{"formula": "ordered Ge1.5Si0.5C", "sg": "P3m1", "case": "P = 3 GPa", "xc": "DFT (PBEsol)", "average volume per atom [Å^3/atom]": 15}
{"formula": "W3Mn3Pt2", "sg": "P-6m2", "case": "-1.5% biaxial strain in the (11-20) plane", "xc": "DFT (PBEsol)", "average volume per atom [Å^3/atom]": 14}
{"formula": "ordered Mg0.375Zn0.625O", "sg": "Pm", "xc": "r2SCAN meta-GGA", "average volume per atom [Å^3/atom]": 12}
{"formula": "Cu3GaN", "sg": "Pm-3m", "xc": "DFT (PBEsol)", "average volume per atom [Å^3/atom]": 12}
{"formula": "ordered InTe0.6S0.4", "sg": "I4/mmm", "xc": "DFT (PBEsol)", "average volume per atom [Å^3/atom]": 27}
{"formula": "ordered AgCl0.75Br0.25", "sg": "P4/mmm", "xc": "GFN1-xTB (tight binding)", "average volume per atom [Å^3/atom]": 20}
{"formula": "TiBiFe2O6", "sg": "R3", "case": "-2.4% uniaxial strain along [0001]", "xc": "DFT (PBEsol)", "average volume per atom [Å^3/atom]": 11}
{"formula": "ordered CoGe0.5Si0.5", "sg": "P21", "case": "-2.4% (100) biaxial strain", "xc": "DFT (PBEsol)", "average volume per atom [Å^3/atom]": 11}
{"formula": "CoPt2RuSi4", "sg": "Pm", "xc": "r2SCAN meta-GGA", "average volume per atom [Å^3/atom]": 14}
{"formula": "ordered CdSe0.375Te0.625", "sg": "Pm", "case": "-1.2% [010] uniaxial strain", "xc": "DFT-LDA", "average volume per atom [Å^3/atom]": 31}
{"formula": "Li2CeYSe4", "sg": "C2/m", "xc": "MACE-MPA-0 (machine-learned potential)", "average volume per atom [Å^3/atom]": 24}
{"formula": "MnGa", "sg": "Pm-3m", "xc": "PET-OMat-S (machine-learned potential)", "average volume per atom [Å^3/atom]": 13}
{"formula": "CaCu2SnSe4", "sg": "I-4", "xc": "DFT (PBEsol)", "average volume per atom [Å^3/atom]": 25}
{"formula": "Ca2Co2Ga", "sg": "C2/c", "xc": "DFT (PBE)", "average volume per atom [Å^3/atom]": 19}
{"formula": "Ni3PSn2Cl", "sg": "R3m", "case": "-2% [11-20] uniaxial strain", "xc": "DFT (PBE)", "average volume per atom [Å^3/atom]": 17}
{"formula": "CV2", "sg": "P-3m1", "case": "+1.5% (0001) biaxial strain", "xc": "DFT (PBEsol)", "average volume per atom [Å^3/atom]": 11, "expt.": "unstrained CV2 (Pbcn): volume = 10.99 Å³/atom (diffraction)"}
{"formula": "sudburyite (palladium antimonide)", "case": "P = 4 GPa", "xc": "DFT (PBE)", "average volume per atom [Å^3/atom]": 20, "expt.": "PdSb (P63/mmc) at ambient pressure: volume = 20.10 Å³/atom (diffraction)"}
{"formula": "NbFeSb", "sg": "F-43m", "case": "+1.5% uniaxial strain along [001]", "xc": "PET-OMat-S (machine-learned potential)", "average volume per atom [Å^3/atom]": 18}
{"formula": "AlBAs2", "sg": "R3m", "xc": "DFT (PBEsol)", "average volume per atom [Å^3/atom]": 18}
{"formula": "Fe3C", "sg": "Pnma", "case": "-0.75% biaxial strain in the (100) plane", "xc": "DFT (PBEsol)", "average volume per atom [Å^3/atom]": 9, "expt.": "unstrained Fe3C (Pnma): volume = 9.70 Å³/atom (340 K, diffraction)"}
{"formula": "Co", "sg": "Fm-3m", "xc": "SevenNet-0 (machine-learned potential)", "average volume per atom [Å^3/atom]": 11, "expt.": "volume = 11.13 Å³/atom (diffraction)"}
{"formula": "MnVO3", "sg": "R-3", "case": "P = 6 GPa", "xc": "DFT (PBE)", "average volume per atom [Å^3/atom]": 10}
{"formula": "magnesium ferrite (MgFe2O4)", "sg": "I41/amd", "xc": "DFT (PBEsol)", "average volume per atom [Å^3/atom]": 11, "expt.": "MgFe2O4 (P4122): volume = 9.98 Å³/atom (diffraction)"}
{"formula": "LaLuGa2O6", "sg": "I-42m", "xc": "DFT (PBEsol)", "average volume per atom [Å^3/atom]": 11}